Computed values

In experiments on Gd2In (P63/mmc), the volume is 28.57 Å³/atom (diffraction). When Gd2In (P63/mmc) is calculated with GGA-PBE, the volume is 29.2 Å³/atom.
When Lu2CdO4 (Fd-3m) is calculated with GGA-PBE, the volume is 15.1 Å³/atom.
We ran GGA-PBE on Ca2PdHg (Fm-3m) and found that its volume is 24.7 Å³/atom.
When YOCl (P4/nmm) is measured, the volume is 16.75 Å³/atom (diffraction). When YOCl (Pmmn) is calculated with optB86b-vdW, the volume is 21.9 Å³/atom.
When Ba2CrRuO6 (Fm-3m) is calculated with r2SCAN+U, the volume is 12.6 Å³/atom.
When CaWMoO7 (Pma2) is calculated with r²SCAN, the volume is 15.9 Å³/atom.
When KMnF4 (P21/c) is calculated with r2SCAN+U, the volume is 14.8 Å³/atom.
We ran HSEsol on Cu2MgSiTe4 (I-4) and found that its volume is 27.2 Å³/atom.
We ran r²SCAN on AlB2-type NbB2 (P6/mmm) and found that its volume is 9.2 Å³/atom.
Measurements on GaPO4 (P3121) find a volume of 12.74 Å³/atom (293 K, diffraction). When quartz-type GaPO4 is calculated with GGA-PBE, the volume is 13.6 Å³/atom.
We ran r²SCAN on YCo4Ga (Cmmm) and found that its volume is 14.5 Å³/atom.
When LiCoPdF6 (P-31c) is calculated with r²SCAN, the volume is 11.0 Å³/atom.
When CdCl2 (R-3m) is measured, the volume is 24.94 Å³/atom (diffraction). When CdCl2 (R-3m) is calculated with HSE06+D3, the volume is 24.4 Å³/atom.
We ran r²SCAN on Ta3NbCoOs3 (R-3m) and found that its volume is 15.7 Å³/atom.
When Mn3FeSnAs (Pmm2) is calculated with r²SCAN, the volume is 16.4 Å³/atom.
When Ti3Pt3Ge2Si (P3m1) is calculated with r²SCAN, the volume is 17.3 Å³/atom.